Simulation summary

Formula	Space group	Case	measured	Functional	Remark	Result
TaTiW2	P4/mmm	1 + 1 superlattice	-	PET-MAD-S 1.6 (machine-learned potential)	-	average volume per atom 16.5 Å³ per atom
orthorhombic Pd₅Sn	Cmmm, orthorhombic	-	-	PBEsol	-	power reflection coefficient at 589 nm 61.85 %; 589 nm refractive index 2.385; optical constant k at λ = 589 nm 3.681; optical constant k at λ = 193 nm 1.659
PdSn4	Ccce	-	formation enthalpy = -135 kJ/mol	SCAN	-	enthalpy of formation -0.20 eV/atom
Mn₂Ga₂Se₅	-	2D slab, bilayer, 0° twist, Se atop Ga	-	r2SCAN	-	calculated band gap 0.00 eV
orthorhombic TaRh₂Ni	Amm2, orthorhombic	-	-	WC	doubtful: the average over energy may be far from the value at the Fermi level itself, and can even change the other way	N(E) within ~0.4 eV of EF 0.713 states/eV per atom
orthorhombic Au₈CuAgIn₂	Pmma, orthorhombic	(2,2) superlattice	-	r2SCAN	-	N(E) within ~0.4 eV of EF 0.279 states/eV per atom
rhombohedral Sc₄AuCu₂Cd	R3̄m, rhombohedral	-	-	HSE06	-	average volume per atom 19.2 Å³ per atom
orthorhombic Au₂Zn₃Cu₃	Pmmm, orthorhombic	(1,1) superlattice	-	PBEsol+D3(BJ)	doubtful: it includes the strain energy of another functional's geometry	enthalpy of formation -0.13 eV/atom
tetragonal NiSnN₂	I4̄2d, tetragonal	-	-	r2SCAN	-	average volume per atom 12.8 Å³ per atom
monoclinic Ca₂Rh₂SiGeN₂	P2₁/m, monoclinic	(2,2) superlattice	-	PET-OMat-S (machine-learned potential)	-	enthalpy of formation -0.91 eV/atom
monoclinic TlInSn₂Bi₂	Pm, monoclinic	(2,2) superlattice	-	PBEsol	-	mass density 9.545 g/cm^3; average nearest-neighbour interatomic distance 3.333 Å; a 8.390 Å; length of lattice vector b 3.418 Å; lattice constant c 11.82 Å; conventional unit cell angle β 90.80 deg
RuBi	Pnma	-	RuBi (phase not stated): band gap = 0 eV (a metal, no gap)	r2SCAN	-	calculated band gap 0.00 eV